First-principles data

- monoclinic Hf$_{3}$O$_{5}$ (C2/m): r2SCAN mean atomic volume 13 Å^3/atom
- monoclinic AlNbO$_{4}$ (P2/c): r2SCAN density ρ 5.07 g/cm^3, cohesion energy 6.64 eV atom⁻¹
- Ni3GeO5 (P21/c): r²SCAN+U largest site-resolved magnetic moment 1.68 μ_B, magnetization 0.00 T, E(lowest non-FM order) − E(FM) -44 meV per magnetic atom
- CaCuGe2O6 (C2/c): r²SCAN+U (remark: not an altermagnet) transport spin polarization for the optimal current direction 0.00 %, maximum altermagnetic spin splitting 0.00 eV, average altermagnetic spin splitting 0.000 eV
- AgInO(AsO4) (P-1): r²SCAN+rVV10 density ρ 6.05 g/cm^3, formation energy with respect to competing phases 53 meV/atom, cohesion energy 4.14 eV atom⁻¹
- tetragonal SmMnGaAlGe (P4/nmm): r2SCAN (remark: 4f moments left out) largest site-resolved magnetic moment 3.64 μ_B, magnetization 0.00 T, magnitude of the spin polarization at the Fermi level 0.00 %, E(lowest non-FM order) − E(FM) -95 meV per magnetic atom
- trigonal CoMo$_{3}$S$_{8}$ (P3m1): r2SCAN E$_{f}$ -0.8 eV atom⁻¹
- tetragonal FeAl (110) surface (P4/mmm): r2SCAN work function Φ 4.6 eV
- hexagonal Co$_{3}$Rh$_{2}$Pt (P6$_{3}$22): r2SCAN shear elastic modulus 104 GPa, tensile modulus 273 GPa
- GaVF3 (Imma): r²SCAN+U mean atomic volume 14 Å^3/atom
- monoclinic Bi$_{2}$SnTe$_{5}$ (C2): r²SCAN+rVV10 mean atomic volume 34 Å^3/atom
- orthorhombic PbHg$_{2}$F$_{6}$ (Cmce): derived from DFT (r²SCAN) band gap of the r2SCAN starting point for G0W0 1.80 eV
- monoclinic Ba$_{2}$SmMgN$_{3}$ (C2/m): r2SCAN density ρ 6.24 g/cm^3, formation energy with respect to competing phases 178 meV/atom
- tetragonal Yb$_{2}$MoN$_{4}$ (I4/mmm): r2SCAN E$_{f}$ -0.9 eV atom⁻¹
- rhombohedral CuBO$_{3}$ (R$\bar{3}$c): r²SCAN+U magnetization M 0.0 Bohr magnetons per atom
- Fe2VSi (Fm-3m), (331) surface: r2SCAN work function Φ 4.1 eV
- NiRh2O4 (I41md): r²SCAN+U incompressibility 194 GPa
- MnSr₃AsF₅ (R-3m): r²SCAN+U mean atomic volume 18 Å^3/atom
- ScNb2N3 (Fddd), no spin: r2SCAN E$_{f}$ -1.6 eV atom⁻¹
- monoclinic FeTa$_{2}$Te$_{6}$ (C2/m), ISPIN = 1: r²SCAN+rVV10 mean atomic volume 26 Å^3/atom
- cubic RbIn$_{2}$ (Pm$\bar{3}$m): r2SCAN magnetization M 0.0 Bohr magnetons per atom
- rhombohedral Ti$_{4}$CrMnInAl (R3m): r2SCAN density ρ 5.48 g/cm^3, formation energy with respect to competing phases 10 meV/atom, cohesion energy 4.19 eV atom⁻¹, total DOS at the Fermi energy 0.50 per eV per atom
- cubic Ce$_{3}$HfO$_{8}$ (Pm$\bar{3}$m): derived from r²SCAN and from the RPA on formation and cohesion (on r²SCAN's orbitals) shift in formation energy E$_{f}$ on going from DFT to RPA 0.03 eV atom⁻¹
- Ni2In-type MnPtGa: r2SCAN mean atomic volume 15 Å^3/atom; vs measured: volume = 15.08 Å³/atom (diffraction)